Calculated properties

crystal	symmetry	case	experimental value	functional	result
CaNi(CN)2	R3m	-	-	r2SCAN+rVV10	density 3.23 g/cm³; cohesive energy 5.58 eV/atom; states at Fermi level 0.225 per eV per atom
EuGaF<sub>5</sub>	P2<sub>1</sub>	-	-	r2SCAN+rVV10	volume 12 Å³ per atom
Rb<sub>6</sub>(O<sub>2</sub>)Br<sub>4</sub>	R-3c	-	-	HSE06	theoretical band gap 2.3 eV
Li<sub>2</sub>Mn<sub>3</sub>GaO<sub>8</sub>	C2/m	-	-	r2SCAN+U	density 4.47 g/cm³
(100) cubic PbTiO<sub>3</sub> surface	Pm-3m	terminated at a different atomic plane	-	r²SCAN	surface energy 0.9 J/m²
Cd<sub>2</sub>Mn<sub>3</sub>O<sub>8</sub>	R-3m	-	Cd2Mn3O8 (C2/m): volume 11.22 Å³/atom (diffraction)	PBEsol	volume 11 Å³ per atom
SrO	P6<sub>3</sub>/mmc	-	SrO (Fm-3m): cohesive energy 5.19 eV per atom; SrO (cubic, Fm-3m): density 4.99 g/cm³ (single crystal, 300 K)	r²SCAN	density 4.24 g/cm³; energy above competing phases 86 meV/atom; cohesive energy 5.21 eV/atom
Cs2NbOBr5	I4mm	-	-	G0W0 from r2SCAN	least direct gap by G0W0 from r2SCAN 3.84 eV; excess of the least direct gap over the band gap by G0W0 from r2SCAN 0.07 eV
cubic Cs2TlAgCl6	-	-	-	r2SCAN+rVV10	bulk modulus 34 GPa
Li3Ni2SbO6	C2/m	-	-	r2SCAN+U	density 5.26 g/cm³; energy above competing phases -28 meV/atom
YBiS3	Pnma	-	-	r2SCAN+rVV10	volume 23 Å³ per atom
MnVSe2	R-3m	-	-	r²SCAN	largest atomic moment 4.37 μB; magnetisation 0.00 T; lead of parallel spins over the best other order -58 meV per magnetic atom
Rb<sub>2</sub>AgRhBr<sub>6</sub>	P-3m1	-	-	r2SCAN+rVV10	volume 31 Å³ per atom
CrNb<sub>2</sub>S<sub>4</sub>	Cc	-	-	r2SCAN+rVV10	volume 17 Å³ per atom
BaAl2Se4	P4/nbm	-	BaAl2Se4 (P4/nnc): density 4.18 g/cm³ (directly measured density)	PBE	density 4.06 g/cm³; cohesive energy 4.07 eV/atom
SrZn<sub>2</sub>Al<sub>2</sub>	I4/mmm	-	-	r²SCAN	density 4.45 g/cm³; energy above competing phases -33 meV/atom; cohesive energy 2.71 eV/atom; states at Fermi level 0.34 per eV per atom